[r²SCAN+rVV10] AgAl2SbTe2 (I-4m2): mass density = 4.98 g/cc, signed distance to the hull of all other phases (positive above) = 22 meV atom⁻¹, cohesive energy (E_coh) = 3.40 eV/atom
[r²SCAN+rVV10] Mg2PdAgGeSb (Pmm2): difference in %R between polarizations (λ = 633 nm) = 4 points, color coordinate difference a* − b* = 60
[r²SCANh] Mg2Ga2(CN2)5 (P-1): static dielectric constant κ = 9
[HSE06] B18O21N4 (R32): ΔE_f = -2.3 eV/atom
[HSE06] Be3SiAs2Se2 (P-4m2): smallest vertical energy difference, up to 5 eV, between the electron band and the next band near the conduction band edge in HSE06 = 0.44 eV
[r2SCAN] (100) CaGdTiTaO7 surface (Imma): ionization potential = 5.6 eV
[r²SCAN+U] barium copper oxide (BaCu2O4) (I4_1/a): modulus of elasticity in shear = 31 GPa, elastic modulus (E) = 85 GPa
[r2SCAN] Rb-Zn-Tl-Sn compound Rb6ZnTl6Sn6 (R-3), (11-20) slab: E_surf = 0.2 J m⁻²
[r2SCAN] magnesium cadmium sulfide (Mg3CdS4) (P-43m): bulk modulus K = 60 GPa
[r²SCANh, of the electrons alone, at long wavelengths] Ge2Si (P4_32_12): optical anisotropy Δn = 0.358, refractive index n = 4.472
[r2SCAN] niobium vanadium oxide (Nb6V3O11) (P-3m1): total magnetic moment per atom = 0.0 Bohr magnetons per atom
[HSE06] copper nickel oxide (Cu3NiO4) (C2/m), temperature: 300: Γ_4ph/Γ_total of heat-carrying modes (300 K, BTE, HSE06) = 6.7 %, phonon MFP at 50% of cumulative κ_L at 300 K from the HSE06 Boltzmann transport equation = 130.9 nm, increase in lattice thermal conductivity on isotopic purification at 300 K (HSE06) = 3.9 %
[Boltzmann equation in r²SCAN] CdZnSbAs (Pca2_1): off-diagonal share of the lattice thermal conductivity at 300 K from r2SCAN Boltzmann transport = 12.67 %, max/min LTC anisotropy at 300 K (DFT-r2SCAN + BTE) = 1.12, smallest eigenvalue of the κ_L tensor at 300 K (r2SCAN-BTE) = 1.12 W/mK, mean ratio of phonon line width to phonon frequency at 300 K (DFT-BTE, r2SCAN) = 5.00 %, Tr(κ_L)/3 at 300 K from DFT (r2SCAN) and the Boltzmann transport equation = 1.20 W/mK
[r2SCAN] RbBaTiTaO6 (P3m1) (remark: without LO-TO splitting): top zone-centre optical mode = 859 1/cm
[Boltzmann equation in PET-MAD, on a structure that the potential relaxed and DFT didn't] BaLaMgTaO6 (P2_1), temperature: 600: average phonon linewidth-to-frequency ratio at 600 K from the Boltzmann transport equation with a machine-learned interatomic potential = 8.24 %
[r2SCAN] ditungsten boride (W2B) (I4/mcm): mass density = 17.09 g/cc, signed distance to the hull of all other phases (positive above) = -13 meV atom⁻¹, cohesive energy (E_coh) = 7.64 eV/atom, density of states at the Fermi energy = 0.54 per eV per atom [experiment: density = 17.09 g/cm³ (tetragonal, theoretical (X-ray) density)]
[r²SCAN+U] CuTa2O6 (Pbcn), temperature: 300: r2SCAN+U BTE 4ph share of heat-carrying phonon scattering at T = 300 K = 6.1 %, thermal-conductivity-weighted median phonon mean free path Λ_50 at 300 K (Boltzmann transport, r2SCAN with Hubbard U) = 31.1 nm
[r2SCAN] manganese beryllium boride (Mn2BeB7) (Pm): mass density = 4.38 g/cc, cohesive energy (E_coh) = 5.55 eV/atom, density of states at the Fermi energy = 0.051 per eV per atom
[r2SCAN] YHfONS (P3m1): mass density = 7.19 g/cc, signed distance to the hull of all other phases (positive above) = 79 meV atom⁻¹, cohesive energy (E_coh) = 6.89 eV/atom
[r2SCAN] ZnSnAsP (I2_12_12_1): ΔE_f = -0.3 eV/atom
[HSE06] In2B3Se3 (P-1): calculated minimum direct band gap = 1.88 eV
[r2SCAN] LiGeAsO5 (C2/m): total magnetic moment per atom = 0.0 Bohr magnetons per atom
[r2SCAN] antifluorite Li2S (Fm-3m): atomic volume = 15 Å³ per atom [experiment: volume = 15.62 Å³/atom (diffraction)]
[HSE06] potassium indium thorium chloride (KInThCl6) (P-6): calculated minimum direct band gap = 3.87 eV